Calculated properties

[r2SCAN meta-GGA] rock-salt SbSc: atomic volume = 25.4 A^3/atom; vs measured: volume 25.05 Å³/atom (diffraction)
[r2SCAN meta-GGA] Cu2GeO3 (space group Cmc21, orthorhombic): net spin moment = 0.00 μB/atom
[Boltzmann equation in r2SCAN] Cd2In2O5 (space group R3m, rhombohedral): fraction of the phonon thermal conductivity carried by interband tunneling at 300 K (r2SCAN BTE) = 4.00 %, κph anisotropy ratio (max/min, 300 K, r2SCAN-BTE) = 1.52, smallest principal value of the lattice thermal conductivity tensor at 300 K from the Boltzmann transport equation with r²SCAN = 4.20 W m-1 K-1, average frequency-normalised phonon broadening at 300 K at the r2SCAN level = 3.2 %, r2SCAN direction-averaged lattice thermal conductivity κL at 300 K = 5.66 W m-1 K-1
[r2SCAN meta-GGA] As4Ba3Li4 (space group Immm, orthorhombic), (100)-oriented surface: surface energy γ = 0.69 J m⁻²
[HSEsol] AgNb4P2RbS20 (space group P1, triclinic): computed bandgap energy = 2.33 eV
[r2SCAN+U] CuHgMg14O16 (space group Pmmm, orthorhombic): bulk elastic modulus = 163 GPa
[r2SCAN+rVV10] Bi3InS6 (space group R3m, rhombohedral): bulk elastic modulus = 36 GPa
[HSE06 hybrid DFT] double perovskite Ba2O6WZn, temperature: 300: lattice thermal conductivity along the most conductive direction at 300 K from the Boltzmann transport equation with HSE06 = 3.98 W m-1 K-1, isotopically pure mean κL at 300 K (HSE06, BTE) = 4.00 W m-1 K-1, fraction of the scattering of heat-carrying phonons arising from four-phonon (4ph) processes in an HSE06 Boltzmann transport calculation at 300 K = 12.8 %, mean free path above which phonons carry half of the heat at 300 K (Boltzmann transport, HSE06) = 8.2 nm, phonon thermal conductivity along a at 300 K from the BTE with HSE06 force constants = 3.98 W m-1 K-1, κL along b at 300 K (BTE, HSE06) = 3.98 W m-1 K-1